First-principles data

With DFT-HSE06, we obtain for tetragonal GeO4Si (space group I-4) a calculated Eg^dir of 6.83 eV and a calculated band gap with SOC of 6.74 eV.

With DFT-r2SCAN, we obtain for the (001) surface plane of tetragonal YFe2Ge2 (yttrium iron germanide) (space group I4/mmm) (remark: on the Y side of (001), next to Y) a r2SCAN energy of H2O fragments coadsorbed on neighboring sites of -2.10 eV.

Calculations on Ca2Rh3Sb (space group R-3m) with DFT-PBEsol yield an atomic volume of 18.6 Å3/atom.

With r2SCAN+rVV10, we obtain for Mg3VIn8Sn4As16 (space group Cm) an atomic volume of 27.6 Å3/atom.

With DFT-r2SCAN, we obtain for MnP-type PRu an atomic volume of 13.5 Å3/atom.

Calculations on tetragonal TiRh2Cu intermetallic (space group P4/mmm) with the RPA on formation and cohesion (on r2SCAN's orbitals) (remark: from hcp Ti) yield a formation energy in the random phase approximation of -0.52 eV/atom.

Calculations on cubic Ba8Ca7Mo8O48Sr8Zn (space group F-43m) with DFT-HSE06 yield a calculated band gap with SOC of 3.40 eV.

Calculations on triclinic AlCa10O50Si10TaTi8 (space group P-1) with r2SCAN+U yield a bulk modulus B0 of 135 GPa.

Calculations on the (10-14) surface plane of hexagonal Ba4Ta2O9 (barium tantalum oxide) (space group P63/m) with r2SCAN+rVV10 yield a semilocal EA of 1.09 eV and a semilocal ionisation potential IP = E_vac − EV of 5.65 eV.

Calculations on BaLa4O6 (space group Cmcm) with DFT-r2SCAN yield a ΔEf of -3.24 eV/atom.

Calculations on KFeP (space group P4/nmm) with r2SCAN+rVV10 yield a calculated energy band gap of 0.41 eV.

With DFT-r2SCAN, we obtain for monoclinic Sr7Cu16TiO24 (strontium copper titanium oxide) (space group Cm) a modulus of rigidity of 43 GPa and a Young's modulus (Y) of 114 GPa.

Calculations on monoclinic Bi15ScO24 (bismuth scandium oxide) (space group Pm) with DFT-r2SCAN yield a vertical energy gap from the conduction band edge to the next band up of 0.51 eV, a closest approach in energy of the top valence band to the next lower band around the VBM of 0.01 eV, a mh* along the lightest direction of 2.71 m₀, a highest hole effective mass in any crystal direction of 4.55 m₀, an absolute VBM offset between spin channels of 0.00 eV and an energy separation between the highest and second-highest valence bands at the VBM k-point of 0.05 eV.

In experiments on NTi (Fm-3m), the volume is 9.49 Å³/atom (diffraction). Calculations on rocksalt NTi (space group Fm-3m) with MS2 yield an atomic volume of 9.4 Å3/atom.

When Na2In2GeSe6 (Cc) is measured, the volume is 28.33 Å³/atom (293 K, diffraction). With DFT-r2SCAN, we obtain for Na2In2GeSe6 (space group Cc) an atomic volume of 29.3 Å3/atom.

Calculations on hexagonal Sc3Co2In4 intermetallic (space group P-6) with DFT-r2SCAN (remark: the magnetic order is undecided) yield a maximum local magnetic moment of 1.10 μ_B, a saturation magnetization of 0.04 T, a magnitude of the spin polarization at the Fermi level of 35 % and a magnetic energy difference ΔE = E_other − EFM (lowest-energy other order) of -15 meV per magnetic atom.